Simulation summary

r²SCAN run on Zr15GaSi16 (C2) finished: density = 5.56 g/cm³, energy above competing phases = 64 meV/atom, cohesive energy = 5.94 eV/atom, states at Fermi level = 0.27 per eV per atom
r²SCAN run on Cu2Se3 (Fdd2, No. 43) finished: volume = 21 Å³ per atom
r2SCAN+U run on antipovite (Cu5O2(PO4)2), (11-1) facet finished: surface energy = 0.9 J/m²
r²SCAN run on LiBa4CuO4(CO3)2 (I-42m), (105) surface (remark: may be polar) finished: surface energy = 0.8 J/m²
HSE06 run on ordered In1.5Ga0.5O3 (Ia-3, No. 206) finished: calculated least direct gap = 2.87 eV, calculated band gap with spin-orbit coupling = 2.79 eV, density = 6.94 g/cm³, energy above competing phases = 45 meV/atom
r2SCAN+rVV10 run on Ga5P3Te3 (Pc) finished: energy of formation = -0.4 eV per atom
a hydrogen-like model (on r2SCAN's band mass) run on Cd3BeO4 (Pmn21, No. 31), substitutional thallium on the cadmium site (Tl_{Cd}) (remark: a hydrogen-like estimate) finished: defect's donor level, below the conduction-band bottom = 0.03 eV, defect's deepest level, from the nearer band edge = 0.03 eV
HSEsol run on Cd24Be5SnSe30 (C2, No. 5) finished: calculated band gap with spin-orbit coupling = 0.97 eV, density = 5.62 g/cm³, energy above competing phases = 41 meV/atom
NEVPT2 run on schafarzikite-type ZnSb2O4, ion: Ni2+, site: Zn finished: energy of Ni²⁺'s ³T2 band = 1.05 eV, energy of Ni²⁺'s ³T1(F) band = 1.80 eV, energy of Ni²⁺'s ³T1(P) band = 3.39 eV
HSE06 run on Cd2AsCl2 (P21/c) finished: calculated least direct gap = 2.10 eV, calculated band gap with spin-orbit coupling = 1.91 eV
r²SCAN run on Sr4Al6WO16 (I-43m, No. 217) finished: volume = 16 Å³ per atom [experiment: volume 15.48 Å³/atom (diffraction)]
r²SCAN run on GdCoSi (P4/nmm, No. 129) finished: energy of formation = -0.7 eV per atom